DFT results

[r2SCAN+SOC] Rh2W [Immm]: volume = 14.3 Å³ per atom
[r2SCAN meta-GGA] Fr2NbSeI3Cl2 [Cm]: volume = 40.6 Å³ per atom
[DFT (PBEsol)] Cd2GeO10Si3 [P-1]: volume = 10.4 Å³ per atom
[r2SCAN meta-GGA] Al2GeSe [I-42d], +1% biaxial strain in the (001) plane: volume = 24.0 Å³ per atom
[PET-OMat-S (machine-learned potential)] CrMn2Pt [P4/mmm]: volume = 13.6 Å³ per atom
[MACE-MPA-0 (machine-learned potential)] AsAuSr2 [R-3m]: volume = 32.8 Å³ per atom
[HSE06 hybrid DFT] Pt2CuAl [P4/mmm]: volume = 13.8 Å³ per atom
[r2SCAN meta-GGA] PbSn2Se3 [Immm]: volume = 28.0 Å³ per atom
[r2SCAN meta-GGA] Cu2GeHgSSeTe2 [Cm], +1.2% strain applied along the [001] axis: volume = 25.1 Å³ per atom
[r2SCAN+rVV10+SOC] ZnSbS3 [C2/m]: volume = 23.2 Å³ per atom
[rev-vdW-DF2] Au2KSbSe4 [I-42m]: volume = 27.0 Å³ per atom
[DFT (PBEsol)] rocksalt SSc, -2.25% strain applied along the [001] axis: volume = 16.7 Å³ per atom; vs expt.: unstrained SSc (Fm-3m): volume = 17.23 Å³/atom (diffraction)
[r2SCAN meta-GGA] CsCl-type RuSi, -1.2% strain applied along the [111] axis: volume = 12.3 Å³ per atom
[PET-OMat-S (machine-learned potential)] Ag2CuIn [I4/mmm]: volume = 17.4 Å³ per atom
[r2SCAN meta-GGA] VCo [Pm-3m]: volume = 12.1 Å³ per atom
[PET-MAD-S 1.6 (machine-learned potential)] CuSn4 [Ccce], +1% uniaxial strain along [010] (remark: doubtful): volume = 25.0 Å³ per atom
[r2SCAN meta-GGA] Co4CuAgAl4 [Pm] (remark: doubtful): volume = 12.9 Å³ per atom
[DFT (PBEsol)] ordered Cd0.25Zn0.75S [P3m1]: volume = 20.5 Å³ per atom
[r2SCAN meta-GGA] Rb2NaAgTiSe4 [C222]: volume = 31.6 Å³ per atom
[MACE-MPA-0 (machine-learned potential)] PtSb2 [Fm-3m]: volume = 24.6 Å³ per atom; vs expt.: PtSb2 (Pa-3): volume = 22.28 Å³/atom (diffraction)
[DFT (PBEsol)] As2Zn [P-3m1]: volume = 18.4 Å³ per atom; vs expt.: As2Zn (P21/c): volume = 23.29 Å³/atom (diffraction)
[DFT-LDA] Al2Te3 [Imm2]: volume = 30.2 Å³ per atom
[DFT (PBEsol)] Mg3PtZn2 [P4/mmm]: volume = 16.6 Å³ per atom
[PET-OMAD-S (machine-learned potential)] Ag3AsO4 [P-43n], biaxially strained by +1% in the (001) plane: volume = 14.3 Å³ per atom; vs expt.: unstrained Ag3AsO4 (P-43n): volume = 14.31 Å³/atom (diffraction)
[rSCAN] AlAuTi [Immm]: volume = 16.2 Å³ per atom
[DFT (PBEsol)] AlIn2Sc [I-4m2]: volume = 20.7 Å³ per atom
[DFT-LDA] WRhPtNi [I-4m2]: volume = 13.3 Å³ per atom
[DFT (PBEsol)] As3Mg2PSi2 [C2]: volume = 22.7 Å³ per atom
[r2SCAN meta-GGA] Hg2In3Na3Te8 [P-4], at p = 1.5 GPa: volume = 35.8 Å³ per atom
[DFT (PBEsol)] CNNb4 [P-3m1]: volume = 13.6 Å³ per atom
[HSE06 hybrid DFT] Cd2Hg2MgSe5 [I-4m2], -1.2% strain applied along the [110] axis: volume = 28.6 Å³ per atom
[PET-OMAD-S+D3(BJ) (machine-learned potential)] KSSeY [R3m]: volume = 25.3 Å³ per atom